{"compound": "tetragonal HfMoGa", "space_group": "#129", "method": "DFT (r2SCAN)", "average DOS within approximately ±0.4 eV of the Fermi level [states/eV per atom]": 0.407}
{"compound": "orthorhombic Hf6CuAg5", "space_group": "#35", "method": "DFT (PBEsol)", "lowest ω_opt(Γ) (< 0 if imaginary) [cm⁻¹]": 51.12}
{"compound": "tetragonal LaVO4", "space_group": "I41/amd", "system": "+3% uniaxial strain along [001]", "method": "hybrid DFT (HSE06)", "calculated direct band gap [eV]": 4.502}
{"compound": "rhombohedral BaCa2Si6", "space_group": "#148", "method": "LAK", "average DOS within approximately ±0.4 eV of the Fermi level [states/eV per atom]": 0.135}
{"compound": "tetragonal Li4OBrI", "space_group": "#107", "method": "hybrid DFT (HSE06)", "calculated direct band gap [eV]": 5.600}
{"compound": "gamma-InSe", "space_group": "R3m", "system": "-2% uniaxial strain along [1-100]", "experimental value": "unstrained InSe (rhombohedral, R3m): smallest direct gap 1.35 eV", "method": "evGW@r2SCAN", "calculated direct band gap [eV]": 1.683}
{"compound": "cubic NaLaRuH6", "space_group": "#216", "method": "hybrid DFT (HSE06)", "calculated electronic band gap [eV]": 3.66}
{"compound": "tetragonal TiGeO4", "space_group": "#119", "method": "DFT (r2SCAN)", "remark": "doubtful: two programs disagree under PBEsol", "low-frequency dielectric constant": 16.4}
{"compound": "periclase (magnesia)", "system": "+1.5% uniaxial strain along [111]", "experimental value": "unstrained MgO (Fm-3m): volume 9.34 Å³/atom (296 K, diffraction)", "method": "WC", "volume [Å^3/atom]": 9.5}
{"compound": "BaTa2O6", "space_group": "C2/m", "experimental value": "BaTa2O6 (phase not stated): static permittivity 22 (film, sputtered)", "method": "DFT (PBEsol)", "low-frequency dielectric constant": 14.2}
{"compound": "tetragonal Ti2CoAl3", "space_group": "#123", "method": "HISS", "calculated electronic band gap [eV]": 0.00}
{"compound": "rhombohedral PbZn4Se3Te2", "space_group": "#160", "system": "on the lattice of CdZn4Se3Te2", "method": "DFT (r2SCAN)", "average nearest-neighbor distance ⟨dNN⟩ [Å]": 2.514, "⟨dNN⟩ (Pb site, 4-fold coordination) [Å]": 3.023}
{"compound": "trigonal Hg3Cd3S5Se", "space_group": "#156", "method": "DFT (PBEsol)", "bulk modulus K [GPa]": 59}
{"compound": "monoclinic TaNbAsSb", "space_group": "#7", "method": "DFT (PBEsol)", "lowest ω_opt(Γ) (< 0 if imaginary) [cm⁻¹]": 81.00}
{"compound": "rhombohedral ZnHgTi2O6", "space_group": "#146", "method": "hybrid DFT (HSE06)", "remark": "doubtful: the cell and its end members may not have kept one structure", "ZnTiO3–HgTiO3 mixing energy (R-3 endmembers as reference) [meV per atom]": 17.23}
{"compound": "CaSc2Au3", "space_group": "P4/mmm", "method": "hybrid DFT (HSE06)", "remark": "doubtful: it includes the strain energy of another functional's geometry", "heat of formation [eV atom⁻¹]": -0.81}
{"compound": "tetragonal Ti5MoCo4", "space_group": "#123", "system": "-0.75% biaxial strain in the (110) plane", "method": "DFT (r2SCAN)", "lattice constant a [Å]": 3.030, "c-axis lattice parameter [Å]": 14.54, "density [g cm⁻³]": 7.105, "average nearest-neighbor distance ⟨dNN⟩ [Å]": 2.558, "minimum first-shell distance around Co [Å]": 2.516, "maximum distance from Co to its first-shell neighbors [Å]": 3.091}
{"compound": "orthorhombic In3GaSb4", "space_group": "#25", "method": "mTASK", "remark": "doubtful: the gap is so narrow that the bands may be inverted", "me* [m_0]": 0.02}
{"compound": "monoclinic Be2Zn2SeTe3", "space_group": "#8", "method": "DFT (r2SCAN)", "heat of formation [eV atom⁻¹]": -0.58}
{"compound": "tetragonal Pd5InAs", "space_group": "#123", "method": "vdW-DF-C09", "remark": "doubtful: it includes the strain energy of another functional's geometry", "heat of formation [eV atom⁻¹]": -0.43}
{"compound": "orthorhombic dinickel silicide (Ni2Si)", "space_group": "#59", "method": "AM05", "average DOS within approximately ±0.2 eV of the Fermi level [states/eV per atom]": 0.428}
{"compound": "rhombohedral Zn3InSnSe2", "space_group": "#166", "method": "SG4", "average DOS within approximately ±0.2 eV of the Fermi level [states/eV per atom]": 0.208}
{"compound": "orthorhombic Sr2CdBiSb", "space_group": "#36", "method": "hybrid DFT (HSE06)", "density [g cm⁻³]": 5.915, "average nearest-neighbor distance ⟨dNN⟩ [Å]": 3.113, "lattice constant a [Å]": 4.828, "b-axis lattice constant [Å]": 18.28, "c-axis lattice parameter [Å]": 7.867, "⟨dNN⟩ (Bi site, 6-fold coordination) [Å]": 3.242}
{"compound": "TiCrIr6", "space_group": "P4/mmm", "method": "WC", "average DOS within approximately ±0.4 eV of the Fermi level [states/eV per atom]": 0.746, "spin polarization ratio near the Fermi energy [%]": 25.62, "max. atomic spin moment ms [Bohr magnetons]": 1.033}